{"formula": "YAl3N4", "sg": "C2/m", "xc": "SevenNet-l3i5+D3(BJ) (machine-learned potential)", "average volume per atom [Å^3/atom]": 10}
{"formula": "K2Hf2O5 (potassium hafnium oxide)", "sg": "Pnna", "case": "-0.75% isotropic strain within the (001) plane", "xc": "PET-MAD-S 1.6 (machine-learned potential)", "average volume per atom [Å^3/atom]": 15}
{"formula": "rutile NbO2", "sg": "P42/mnm", "xc": "GGA-PBE", "average volume per atom [Å^3/atom]": 12, "lab value": "NbO2 (I41/a): volume = 11.71 Å³/atom (diffraction)"}
{"formula": "MgSnSeTe", "sg": "P4/mmm", "case": "uniaxially strained by +0.75% along [110]", "xc": "LDA", "average volume per atom [Å^3/atom]": 26}
{"formula": "rock-salt TaC", "sg": "Fm-3m", "xc": "PW91", "average volume per atom [Å^3/atom]": 11, "lab value": "volume = 11.04 Å³/atom (diffraction)"}
{"formula": "Rb2Sn2O3 (rubidium tin oxide)", "sg": "R-3m", "xc": "GGA-PBE", "average volume per atom [Å^3/atom]": 25, "lab value": "volume = 23.07 Å³/atom (diffraction)"}
{"formula": "W2MoVS8", "sg": "Pmm2", "case": "+0.75% biaxial strain in the (010) plane", "xc": "PBE+D3(BJ)", "average volume per atom [Å^3/atom]": 17}
{"formula": "Ti4AlCN4", "sg": "R3m", "xc": "GGA-PBE", "average volume per atom [Å^3/atom]": 10}
{"formula": "HfZrTi2O8 (hafnium zirconium titanium oxide)", "sg": "Pm", "xc": "PET-OMat-S (machine-learned potential)", "average volume per atom [Å^3/atom]": 19}
{"formula": "In2AlN3 (indium aluminum nitride)", "sg": "Cmc21", "xc": "PBE+D4", "average volume per atom [Å^3/atom]": 14}
{"formula": "Li2Fe2PAs", "sg": "P4mm", "case": "spins alternating (001) planes", "xc": "GGA-PBE", "average volume per atom [Å^3/atom]": 14}
{"formula": "TiSi (titanium silicide)", "sg": "Cmmm", "xc": "r²SCAN", "average volume per atom [Å^3/atom]": 14}
{"formula": "SnSi7C8", "sg": "P3m1", "case": "+3% uniaxial strain along [11-20]", "xc": "GFN1-xTB (tight binding)", "average volume per atom [Å^3/atom]": 12}
{"formula": "PtPdTe4 (platinum palladium telluride)", "sg": "P21/c", "xc": "LDA", "average volume per atom [Å^3/atom]": 24}
{"formula": "RuNi3Si8 (ruthenium nickel silicide)", "sg": "P4/mmm", "xc": "GFN1-xTB (tight binding)", "average volume per atom [Å^3/atom]": 15}
{"formula": "LaTaO2S2", "sg": "R-3m", "xc": "GGA-PBEsol", "average volume per atom [Å^3/atom]": 16}
{"formula": "W3AlC2", "sg": "P63/mmc", "xc": "PET-OMAD-S (machine-learned potential)", "average volume per atom [Å^3/atom]": 12}
{"formula": "Li2TaNbO6 (lithium tantalum niobium oxide)", "sg": "I4mm", "xc": "MS2", "average volume per atom [Å^3/atom]": 13}
{"formula": "L12 Au3Cu", "case": "+0.5% isotropic strain within the (001) plane", "xc": "PBEsol+D3(BJ)", "average volume per atom [Å^3/atom]": 15, "lab value": "unstrained Au3Cu (Pm-3m): volume = 15.58 Å³/atom (diffraction)"}
{"formula": "Zr-V-W-Re compound Zr2V2WRe", "sg": "C2/m", "xc": "PET-OMAD-S (machine-learned potential)", "average volume per atom [Å^3/atom]": 17}
{"formula": "AlTaO4 (aluminum tantalum oxide)", "sg": "P-4m2", "case": "external pressure of 3 GPa", "xc": "RPBE", "average volume per atom [Å^3/atom]": 10, "lab value": "AlTaO4 (C2/m) at ambient pressure: volume = 11.73 Å³/atom (diffraction)"}
{"formula": "L12 PdCu3", "sg": "Pm-3m", "case": "+2% isotropic strain within the (111) plane", "xc": "GGA-PBEsol", "average volume per atom [Å^3/atom]": 12, "lab value": "unstrained PdCu3 (Pm-3m): volume = 12.56 Å³/atom (diffraction)"}
{"formula": "LaYAl2O6 (lanthanum yttrium aluminum oxide)", "sg": "Imm2", "case": "+1% isotropic strain within the (001) plane", "xc": "GGA-PBE", "average volume per atom [Å^3/atom]": 11}
{"formula": "ordered Cd0.5Zn0.5Te", "sg": "P3m1", "case": "+2% isotropic strain within the (0001) plane", "xc": "PET-MAD-S 1.6 (machine-learned potential)", "average volume per atom [Å^3/atom]": 33}
{"formula": "ordered CdSe0.5Te0.5", "sg": "R3m", "xc": "r2SCAN+D4", "average volume per atom [Å^3/atom]": 32}
{"formula": "Ba2Cu2PSb", "sg": "P-6m2", "xc": "GGA-PBEsol", "average volume per atom [Å^3/atom]": 26}
{"formula": "H2Hg2SiO5", "sg": "Imm2", "xc": "MACE-MPA-0 (machine-learned potential)", "remark": "doubtful: it relaxed to a cell whose proportions differ from the given one's by over 8%", "average volume per atom [Å^3/atom]": 15}
{"formula": "YGaN2 (yttrium gallium nitride)", "sg": "P3m1", "xc": "PET-OMAD-S (machine-learned potential)", "average volume per atom [Å^3/atom]": 15}
{"formula": "Mn-Rh-Co compound MnRh6Co", "sg": "P-6m2", "case": "uniaxially strained by -1.2% along [1-100]", "xc": "MACE-MPA-0 (machine-learned potential)", "average volume per atom [Å^3/atom]": 14}
{"formula": "Ga6PNAs4", "sg": "Pmm2", "xc": "GFN1-xTB (tight binding)", "average volume per atom [Å^3/atom]": 22}
{"formula": "ordered CoGe1.75Si0.25", "sg": "C2", "case": "uniaxially strained by +0.75% along [100]", "xc": "PET-OMat-S (machine-learned potential)", "average volume per atom [Å^3/atom]": 14}
{"formula": "ordered GaSe0.5S0.5", "sg": "P3m1", "case": "P3m1-type order, 33% pairs of dissimilar atoms", "xc": "PBE+D3(BJ)", "average volume per atom [Å^3/atom]": 23}